Computed values

C in Fd-3m, +4.5% uniaxial strain along [001], other dimensions held
functional: DFT-PBE
strain energy: 36.02 meV atom⁻¹
uniaxial stress (tension positive): 44.52 GPa

NiAs-type MgTe in P63/mmc, +2% biaxial strain in the (10-10) plane
functional: DFT-r2SCAN
remark: without LO-TO splitting
highest optical phonon frequency at Γ: 298 cm⁻¹

LaPdFeGe2 (lanthanum palladium iron germanide) in F222, no. 22
functional: DFT-PBE
density of electronic states g(E) within roughly 0.4 eV on either side of the Fermi level: 0.738 states/eV per atom
maximum local spin moment: 2.163 Bohr magnetons

MnHgSeTe in P3m1, no. 156
functional: DFT-PBEsol
maximum local spin moment: 4.178 Bohr magnetons

Cr3Si-type OsNb3
functional: TPSS
density of electronic states g(E) within roughly 0.2 eV on either side of the Fermi level: 0.658 states/eV per atom

cubic perovskite TiSrO3, under an applied pressure of 6 GPa
functional: DFT-PBEsol
remark: doubtful
ε(0): 310.2
measured: TiSrO3 (cubic, Pm-3m) at ambient pressure: static permittivity 310

rock-salt CdTe in Fm-3m
functional: rVV10
speed of sound (shear waves, polycrystal): 1.664 km/s
Debye temperature from elastic constants: 180.2 K
measured: CdTe (phase not stated): Debye temperature 158 K (bulk value); CdTe (zincblende, F-43m): transverse speed of sound 1.7 km/s (300 K)

zinc-blende BP in F-43m
functional: PET-MAD-S 1.6+D3(BJ) (machine-learned potential)
volume per atom: 11.6 Å3/atom
measured: volume 11.77 Å³/atom (diffraction)